Simulation summary

crystal; symmetry; method; remark; volume [Å³/atom]; measured
monoclinic Fe₂NiSe₃; P2₁/m, monoclinic; rev-vdW-DF2; doubtful; 18.0; -
rock-salt BaS; Fm-3m, cubic; DFT (PBE); -; 33.2; volume 32.58 Å³/atom (diffraction)